- monoclinic Na5Hf2F13 in C2/m, no. 12: r2SCAN meta-GGA average volume per atom 13.1 Å^3/atom [experimental value: volume = 13.40 Å³/atom (293 K, diffraction)]
- orthorhombic LuReOs in Imma, no. 74, NSP calculation: r2SCAN meta-GGA average volume per atom 17.6 Å^3/atom
- trigonal Cu2Zr2Te5 in P-3m1, no. 164: r2SCAN meta-GGA average volume per atom 28.5 Å^3/atom
- CsSb4O6Br in P6/mmm: r2SCAN+rVV10 average volume per atom 22.8 Å^3/atom
- monoclinic Ba3Ag2Te4 in Cm, no. 8: r2SCAN+rVV10 average volume per atom 36.4 Å^3/atom
- orthorhombic Pt2TeIBr in Imm2, no. 44: r2SCAN+D4 average volume per atom 28.6 Å^3/atom
- monoclinic IrIBr2 in C2/m, no. 12: r2SCAN+rVV10 average volume per atom 28.3 Å^3/atom
- tetragonal IrSn2 in I4/mcm, no. 140: r2SCAN meta-GGA average volume per atom 19.8 Å^3/atom [experimental value: IrSn2 (Fm-3m): volume = 21.22 Å³/atom (diffraction)]
- hexagonal AgPt2S3 in P63mc, no. 186: r2SCAN+rVV10 average volume per atom 18.5 Å^3/atom
- rhombohedral Bi2PoSe2 in R-3m, no. 166: r2SCAN+D4 average volume per atom 32.0 Å^3/atom
- orthorhombic LiNiB in Cmcm, no. 63, NSP calculation: r2SCAN meta-GGA average volume per atom 11.2 Å^3/atom
- tetragonal LiTlCl4 in I-4, no. 82: r2SCAN+rVV10 average volume per atom 26.5 Å^3/atom
- Rb2HgTe2 in Ibam: r2SCAN meta-GGA average volume per atom 42.4 Å^3/atom
- BaGa7 in P4/mmm: r2SCAN meta-GGA average volume per atom 21.1 Å^3/atom
- rhombohedral CdSbSe in R-3m, no. 166: r2SCAN+rVV10 average volume per atom 30.1 Å^3/atom
- trigonal Zr3CCl4 in P3m1, no. 156: vdW-DF3-opt2 average volume per atom 19.3 Å^3/atom